First-principles data

Zr2AuAg (I4/mmm), lattice fixed to that of Zr2AuZn | DFT (PBEsol) | average distance from each atom to its closest neighbor 2.948 Å | mean bond length between the Ag site and its 12 nearest neighbours 2.958 Å
CsRbCaCl4 (I4mm), +2.4% biaxial strain parallel to (001) | HSE06+BSE | E_B of the lowest-lying direct exciton 1.099 eV | first bright exciton energy E_X 5.217 eV | n_BSE(589 nm) 1.734
PbGeSi3 (R3m), lattice fixed to that of SnGeSi3 | DFT (r2SCAN) | lowest ω_opt(Γ) (< 0 if imaginary) 33.98 cm-1
Ta2WAl9 (Fmmm) | DFT (PBEsol) | lowest ω_opt(Γ) (< 0 if imaginary) 62.67 cm-1 | dimensionless electron–phonon coupling λ_el-ph 0.495 | electronic mean free path at T = 300 K 6.872 nm
strontium orthogermanate (Sr2GeO4) (P21/m) | r2SCAN+D3(BJ)-ATM | lowest ω_opt(Γ) (< 0 if imaginary) -28.48 cm-1 | ⟨ε_∞⟩ 3.093 | long-wavelength refractive index n_∞ averaged over polarisation directions 1.759
ZrTaNb (I4mm) | hybrid DFT (HSE06) (remark: without LO-TO splitting) | maximum zone-center phonon frequency (no LO-TO splitting) 197 cm-1
NbRu3Co2 (P-6m2) | DFT (PBEsol) | V/N 13.1 Å3/atom
Pt3Ni2Au (P4/mmm), under 10 GPa | DFT (PBEsol) | DOS within ~0.2 eV of E_F 1.253 states/eV per atom | spin polarisation in the vicinity of the Fermi level -31.23 % | largest local spin magnetic moment μ_spin 0.657 μ_B
Sr5MgO6 (C2/m) | DFT (PBEsol) | V/N 15.6 Å3/atom
NiSn (P63/mmc) | DFT (PBEsol) | V/N 16.8 Å3/atom [measured: volume 18.18 Å³/atom (diffraction)]
BaPt2Al2 (I4/mmm) | optPBE-vdW | DOS within ~0.2 eV of E_F 0.449 states/eV per atom
BaTiP2S8 (P-3) | HISS | computed energy gap 1.94 eV
Ca6AgAuIn4 (I4/mmm) | PET-OMat-S (machine-learned potential) (remark: doubtful: it relaxed to a cell whose proportions differ from the given one's by over 8%) | bulk modulus 39 GPa
SiO2 (C2), -2.4% biaxial strain in the (010) plane | hybrid DFT (HSE06) | lowest ω_opt(Γ) (< 0 if imaginary) 39.56 cm-1
Al4CO4 (Cmc21), +1% biaxial strain in the (001) plane | r2SCAN+D3(BJ)-ATM | static ε_r 6.0
NaK3Br4 (Cmmm) | DFT (r2SCAN) | crystallographic density D_x 2.836 g/cm3 | average distance from each atom to its closest neighbor 3.170 Å | unit-cell parameter a 9.150 Å | lattice parameter b 12.91 Å | lattice constant c 4.560 Å | average bond length from K to its 6 closest atoms 3.269 Å
Ca2ZnCd3Ga2Al2 (C2), +0.75% shear strain between [001] and [010] | DFT (PBEsol) (remark: without LO-TO splitting) | maximum zone-center phonon frequency (no LO-TO splitting) 266 cm-1
Mn3Pt2 (P4/mmm), +1% [100] uniaxial strain | WC (remark: not the ground state; doubtful) | DOS within ~0.2 eV of E_F 0.700 states/eV per atom | spin polarisation in the vicinity of the Fermi level 11.07 % | largest local spin magnetic moment μ_spin 3.845 μ_B
Ba3MoO6 (C2/m), +2% biaxial strain parallel to (010) | DFT (PBEsol) (remark: without LO-TO splitting) | maximum zone-center phonon frequency (no LO-TO splitting) 735 cm-1
TiAs2O6Cl2 (P-3) | GW (G0W0 from PBEsol) | computed energy gap 5.31 eV
MgTa2C (R3m) | MACE-MPA-0 (machine-learned potential) | V/N 15.5 Å3/atom
VClBr3 (Pmn21), at 2 GPa | r2SCAN+D3(BJ) | unit-cell parameter a 7.434 Å | lattice parameter b 6.227 Å | lattice constant c 6.051 Å | crystallographic density D_x 3.867 g/cm3 | average distance from each atom to its closest neighbor 2.215 Å | minimum first-shell distance around V 2.133 Å
TaNb2Au6Pb3 (Cmmm), lattice fixed to that of TaNb2Au6Ga3 | hybrid DFT (HSE06) | DOS within ~0.4 eV of E_F 0.385 states/eV per atom
Rb2Ca2SbBi (P4mm), -3% [100] uniaxial strain | DFT (PBEsol) | elastic strain energy 3.623 meV atom⁻¹ | uniaxial stress (tension positive) -0.946 GPa
ScAl2CNO (R-3m), -1.5% [11-20] uniaxial strain | DFT (r2SCAN) | elastic strain energy 2.768 meV atom⁻¹ | uniaxial stress (tension positive) -5.413 GPa
Heusler MnCo2Si, -0.5% biaxial strain parallel to (001) | DFT (PBEsol) | lowest ω_opt(Γ) (< 0 if imaginary) 261.5 cm-1
RbZnInBr6 (P312) | hybrid DFT (HSE06) | C13 8.89 GPa | C33 14.51 GPa | C44 5.00 GPa | Poisson's ratio (Hill) 0.320 | polycrystalline P-wave velocity 2.424 km s⁻¹ | transverse acoustic velocity v_T in polycrystalline form 1.246 km s⁻¹
In7AlP8 (R3m), lattice fixed to that of In7AlAs8 | PBE0-1/3 | computed lowest direct bandgap 2.024 eV
Ba3OSe2 (P-3m1) | MS0 | reciprocal of the direction-averaged inverse hole effective mass 0.626 m_e
Zn2Mn2S3Te (Pm) | DFT (LDA) | computed energy gap 0.00 eV
anhydrite (anhydrous calcium sulfate) (Cmcm), -1.6% [100] uniaxial strain | DFT (PBEsol) | V/N 12.5 Å3/atom [measured: unstrained CaSO4 (Cmcm): volume 12.73 Å³/atom (diffraction)]
YRu2Ge2 (I4/mmm), lattice fixed to that of CaRu2Ge2 | LAK | DOS within ~0.2 eV of E_F 0.472 states/eV per atom